Experimentally, CuAlSe2 (I-42d) has a band gap of 2.67 eV (chalcopyrite). r2SCAN+D3(BJ)-ATM predicts that chalcopyrite CuAlSe2 has a computed band gap of 1.6 eV.
rev-vdW-DF2 predicts that Na2HF (P4/mmm) has a computed band gap of 3.5 eV.
DFT (PBE) predicts that BaSrZrSnO6 (F-43m) has a computed band gap of 3.6 eV.
Measurements on bulk PbTe (rock salt, Fm-3m) find a band gap of 0.19 eV (4 K, earlier experiment). HSE06@PBE predicts that the (001) surface of rock-salt PbTe (Fm-3m) (6.6 Å film) has a computed band gap of 1.7 eV.